According to r2SCAN, Zn2TcO4 [Imm2, orthorhombic] has a ρ of 6.34 g cm⁻³, a signed distance to the hull of all other phases (positive above) of 17 meV per atom and a cohesive energy Ec of 4.57 eV atom⁻¹. At the constrained RPA (on PBEsol's bands without spin) level, NeFeF3 [Pm-3m] shows a cRPA Hubbard U for the frontier d bands of 5.7 eV, an on-site exchange interaction J of the frontier d bands in the constrained random-phase approximation of 0.53 eV, a U/W for the frontier d manifold in the constrained random-phase approximation of 1.69 and a ratio of the intersite electron-transfer energy cost to the hopping-induced orbital broadening of 3.03. According to r2SCAN+rVV10, pyrolusite (manganese dioxide) has a maximum local magnetic moment of 2.38 μ_B, a saturation magnetization of 0.00 T and an E(lowest non-FM order) − E(FM) of -61 meV per magnetic atom. When it is measured, the ordered moment is 2.34 μB (rutile, for Mn, neutron scattering). At the r2SCAN level, AgGdO2 [R-3m, rhombohedral] shows a formation energy per atom of -2.38 eV atom⁻¹. At the r2SCAN+rVV10 level, Th2ONTe2 [Immm, orthorhombic] shows an average volume per atom of 23.4 Å^3/atom. According to r2SCAN, Ti2VB4C [P63/mmc, hexagonal] has a magnetic moment per atom of 0.00 μ_B/atom. At the DD-r2SCANH with spin-orbit coupling level, CsAgO [Cmcm, orthorhombic] shows a bandgap difference (lowest direct − fundamental, DD-r2SCANH) of 0.19 eV. At the rev-vdW-DF2 level, BiSbSi2Se6 [R3, rhombohedral] shows an average volume per atom of 26.9 Å^3/atom. According to r2SCAN+rVV10, Li5Yb2Bi2As [I4mm, tetragonal] has a bulk modulus B0 of 39 GPa. According to r2SCAN0, TlPF6 [R-3m] has an average volume per atom of 15.1 Å^3/atom. When TlPF6 (Pa-3) is measured, the volume is 15.64 Å³/atom (diffraction). According to HSE06, Cs2SiH6 [Fm-3m, cubic] has a calculated bandgap energy of 3.42 eV. According to HSE06, V2TeCl2 [P63/mmc, hexagonal] has a calculated bandgap energy of 3.09 eV. According to r2SCAN, UNiSi3 [Cmmm, orthorhombic] (treated as non-magnetic) has a formation energy per atom of -0.39 eV atom⁻¹. At the r2SCAN level, TiS [P-6m2] shows a ρ of 4.47 g cm⁻³, a cohesive energy Ec of 5.47 eV atom⁻¹ and a N(EF) of 0.15 per eV per atom. Measurements on TiS (hexagonal, P63/mmc) find a density of 4.46 g/cm³ (theoretical density). At the r2SCAN level, La2MnO2Se2 [Ibam, orthorhombic] shows an average volume per atom of 21.5 Å^3/atom. According to r2SCAN, V3Mn6AlSi2 [Immm] has a bulk modulus B0 of 111 GPa.